Simulation summary

| crystal | space group | system | functional | remark | result | lab value |
|---|---|---|---|---|---|---|
| ordered GaSb$_{0.25}$P$_{0.75}$ | P$\bar{4}$3m | - | DFT-LDA | - | volume 21.5 Å³ per atom | - |
| IrO2 | P42/mnm | F substituting for O, 1 in 16 | SevenNet-l3i5 (machine-learned potential) | - | substitution energy -0.35 eV | - |
| ruthenium metal (Ru) | Fm$\bar{3}$m | (111) facet, 15.4 Å thick | GGA-PBE | - | surface energy 2.34 J/m² | - |
| intermetallic YRh$_{2}$ | Fd$\bar{3}$m | neutral V$_\text{Rh}$ center, Y-rich environment, 24 atoms per supercell | GGA-PBEsol | - | formation energy 1.38 eV | - |
| intermetallic AgCuAl$_{2}$ | Imm2 | - | GGA-PBE | - | transverse speed of sound in a polycrystal 2.398 km/s; elastic Debye temperature 322.9 K | - |
| (11$\bar{2}$0) GaInPAs surface | R3m | 10.3 Å thick | GGA-PBE | - | electron affinity 4.08 eV | - |
| intermetallic Ru$_{5}$Pt$_{3}$ | P$\bar{6}$m2 | Au$_\text{Pt}$ center (next to 9 Pt and 3 Ru), 8.33% Au-doped | r²SCAN | - | lattice constant a 2.729 Å; lattice constant c 17.77 Å; mean distance from the doped site to its 12 nearest neighbours 2.788 Å; change in volume per atom 0.444 % | - |
| (100) TiGeO$_{4}$ surface | Pmn2$_{1}$ | 4.4 Å thick | HSEsol | - | electron affinity 5.23 eV | - |
| Pt3Cd | Pm-3m | neutral C interstitial, 32-atom cell | r²SCAN | - | largest shift of a host atom 0.071 Å | - |
| SnSiC2 | P3m1 | - | PET-OMat-S (machine-learned potential) | - | volume 13.4 Å³ per atom | - |
| yttrium gallium aluminum nitride (Y$_{2}$GaAlN$_{4}$) | Cm | - | GGA-PBEsol | - | hole mass (harmonic mean over directions) 3.250 m_e; highest zone-centre vibration of the computed cell 693.2 cm⁻¹ | - |
| Pd2Se3S | Pc | As substituting for Se (site 2 of 3), 16.7% As | r²SCAN | - | density of states within about 0.4 eV of the Fermi level 0.508 states/eV per atom | - |
| beta-tin-type InSb | I-4m2 | - | PBE+D3(BJ) | - | density of states within about 0.2 eV of the Fermi level 0.405 states/eV per atom; mean Fermi velocity 12.10 10⁵ m/s | - |
| potassium bismuth disulfide (KBiS$_{2}$) | - | slab cut parallel to the (11$\bar{2}$0) plane, approx. thickness 10 Å, Ag instead of the outermost K | HSE06@PBE | - | computed band gap 1.39 eV | - |
| Si$_{2}$GeN$_{4}$ | P2$_{1}$/m | - | GGA-PBEsol | - | volume 11.1 Å³ per atom | - |
| (100) ordered Ta$_{0.5}$Nb$_{0.5}$Te$_{4}$ surface | P422 | 13.3 Å thick | GGA-PBE | - | surface energy 0.11 J/m² | - |
| Cu2Sb-type MnAlGe | P4/nmm | - | optB86b-vdW | - | computed band gap 0.00 eV | band gap = 0 eV (metallic, no gap) |
| intermetallic Ag$_{4}$CuAl$_{5}$ | P$\bar{6}$m2 | - | PBE+D3(BJ) | - | density of states within about 0.4 eV of the Fermi level 0.263 states/eV per atom | - |
| tiemannite (mercuric selenide) | - | (110) facet, 6.6 Å thick | PBE+D3(BJ) | doubtful: it includes the strain energy of another functional's geometry | surface energy 0.34 J/m² | - |
| GST-124 (GeSb$_{2}$Te$_{4}$) | - | two-dimensional crystal | r²SCAN | doubtful | electron affinity 4.80 eV | - |
| 2H-CuScO2 | P63/mmc | (11-20) surface, 6.5 Å film | GGA-PBE | - | electron affinity 2.22 eV | - |
| (100) ZnBaAsF surface | P4/nmm | 8.4 Å thick | PBE+D3(BJ) | - | ionization potential 3.58 eV | - |
| (001) C54 titanium digermanide surface | - | 6.5 Å thick | GGA-PBEsol | - | surface energy 1.78 J/m² | - |
| MoWS4 | C2/m | sheet, 2 layers | PBE+D3(BJ) | - | computed band gap 1.25 eV | MoWS4 (alloy, P63/mmc): optical gap = 1.87 eV (1 layer, reflectance contrast at room temperature) |